Computed values

| Compound | Symmetry | Case | Functional | Remark | Calculated smallest direct gap [eV] | experimental value |
|---|---|---|---|---|---|---|
| InGaNAs | P3m1 | (112̄0) slab, 5.3 Å film | DFT-PBE | doubtful: the gap is so narrow that the bands may be crossed or inverted | 0.744 | - |
| tetragonal strontium titanate | I4/mcm | (100) slab, 8.3 Å film | DFT-PBE | - | 2.409 | bulk SrTiO3 (perovskite, I4/mcm): band gap 3.26 eV (single crystal, 3 K, optical absorption) |
| HgZnSe₂ | P3m1 | (112̄0) slab, 8.3 Å film | DFT-PBEsol | - | 1.235 | - |
| monoclinic hafnium oxide | P2₁/c | - | TPSS | - | 4.192 | smallest direct gap 5.61 eV (monoclinic, powder, 300 K, diffuse reflectance) |
| SiO2 | - | (0001) film, about 7 Å thick, with Se for the outermost O | PBEsol+D3(BJ) | - | 2.259 | - |
| BeZnO₂ | I4̄2d | (110) slab, 7.6 Å film | HSE06@PBE | - | 4.552 | - |
| beta-indium monoselenide | - | - | HSE06+D3(BJ)-ATM | - | 1.150 | band gap 1.34 eV (as the energy of the lowest free exciton, at 17 K, by optical absorption, on a single crystal) |
| Sc3InAlN5 | Imm2 | (010) surface, 4.5 Å film | hybrid DFT (HSE06) | - | 2.323 | - |
| Hg₂ZnSeTe₂ | Imm2 | (100) slab, 4.4 Å film | HSEsol | - | 2.006 | - |
| GeSi2N4 | P21/m | (010) surface, 5.9 Å film | HSE06@PBE | - | 2.903 | - |
| Cd2AsCl | R3m | (11-20) surface, 6.6 Å film | PBE+D3(BJ) | - | 1.446 | - |
| AlGaO₃ | R3c | - | HSE06@PBE | - | 6.077 | AlGaO3 (alloy, R-3c): band gap 6.45 eV (film, XPS energy-loss onset) |
| beta-GaS | P63/mmc | sheet, 2 layers | DFT (r2SCAN) | - | 2.829 | bulk GaS (P63/mmc): smallest direct gap 2.8 eV (298 K, approximate one-photon absorption edge) |
| CsScF₄ | I4̄m2 | (100) slab, 16.2 Å film | DFT-PBE | - | 5.800 | - |
| lanthanum yttrium oxide | C2/m | (001) slab, 11.4 Å film | DFT (LDA) | - | 3.619 | - |
| ZrSiC₂ | R3m | - | HSE06@PBE | - | 1.851 | - |
| gallium phosphide | - | (110) slab, 9.6 Å film | RPBE | - | 1.665 | bulk GaP (F-43m): smallest direct gap 2.88 eV (0 K, optical absorption) |
| wurtzite indium phosphide | P6₃mc | (101̄0) slab, 14.6 Å film | DFT-PBEsol | - | 0.852 | InP (P63mc): band gap 1.42 eV (nanostructure, 300 K, photoluminescence) |
| rutile GeO2 | P42/mnm | (110) surface, 12.7 Å film | DFT (LDA) | - | 1.264 | bulk GeO2 (rutile, P42/mnm): band gap 4.6 eV |
| lead bromide | R3̄m | two-dimensional structure, 3 layers | hybrid DFT (HSE06) | - | 3.502 | bulk PbBr2 (Pnma): optical gap 3.93 eV (8 K, two-photon excitation spectroscopy) |
| In2AlPSb2 | Imm2 | - | hybrid DFT (HSE06) | - | 0.875 | - |
| tetragonal γ-lithium aluminate | - | (001) slab, 9.4 Å film | HSE06@PBE | - | 5.528 | - |
| Si₂GeSn | R3m | (112̄0) slab, 4.1 Å film, hydrogen-capped | hybrid DFT (HSE06) | - | 2.777 | - |
| cubic zirconium oxysulfide | - | (001) slab, 8.5 Å film | DFT (LDA) | - | 2.107 | - |